DFT results

hexagonal BaPd3Au2 (space group P6/mmm) | PBEsol | bulk resistivity × MFP, basal plane: 21.68 10⁻¹⁶ Ω m² | product of resistivity and electron mean free path along the c direction: 13.11 10⁻¹⁶ Ω m² | isotropic Poisson ratio (VRH): 0.320 | longitudinal sound speed in the polycrystalline material: 3.880 km s⁻¹ | polycrystalline shear wave velocity: 1.995 km s⁻¹ | Debye characteristic temperature from elastic data: 245.8 K
cubic MnCoNiSn (space group F-43m), on the lattice of MnCoNiAl | r2SCAN+rVV10 | magnetic moment: 1.39 μB per atom; vs experiment: unstrained MnCoNiSn (F-43m): saturation moment per atom = 1.2 μB (5 K, magnetisation isotherm to 50 kOe)
ScIrGa2 (space group Cmcm) | r²SCAN | lattice constant a: 4.197 angstrom | unit-cell parameter b: 9.637 angstrom | c-axis lattice parameter: 6.609 angstrom | density: 9.357 g/cm³ | mean nearest-neighbor separation: 2.591 angstrom | minimum first-shell coordination distance d_min of Ga: 2.536 angstrom
tetragonal TiNbMn2 (space group P4/mmm) | PBEsol | minimum optical phonon frequency ω_min at the Γ point (imaginary modes negative): 136.1 cm-1
orthorhombic CsKLi4AsP (space group Pmm2) | r²SCAN | volume: 24.6 A^3/atom
tetragonal CaIn3Zn (space group I4mm) | r²SCAN | product of resistivity and electron mean free path along the c direction: 62.13 10⁻¹⁶ Ω m²
rhombohedral CsZn4P3 (space group R-3m) | PET-OMat-S+D3(BJ) (machine-learned potential) | volume: 20.9 A^3/atom; vs experiment: CsZn4P3 (P4/mmm): volume = 21.56 Å³/atom (200 K, diffraction)
TiMo2Cr (space group P4/mmm) | PBEsol | volume: 14.3 A^3/atom
hexagonal Ti4Al3 (space group P6/mmm) | r²SCAN | density: 3.997 g/cm³ | mean nearest-neighbor separation: 2.574 angstrom | lattice constant a: 5.148 angstrom | c-axis lattice parameter: 4.932 angstrom | d_avg (Ti site to first-shell neighbours): 2.972 angstrom
orthorhombic ScTaN2O (space group Ima2) | r²SCAN | minimum optical phonon frequency ω_min at the Γ point (imaginary modes negative): -40.10 cm-1 | mean high-frequency relative permittivity: 9.259 | orientationally averaged refractive index in the long-wavelength limit: 3.043
tetragonal SrHfCoAs2 (space group I-4m2) | r2SCAN+rVV10 | density of states N(E) averaged over approximately EF ± 0.2 eV: 0.374 states/eV per atom | spin polarization near EF: -75.35 % | largest local spin magnetic moment μ_spin: 1.536 μB
layered LiMoO2 (space group R-3m) | SOGGA11 | density of states N(E) averaged over approximately EF ± 0.4 eV: 0.234 states/eV per atom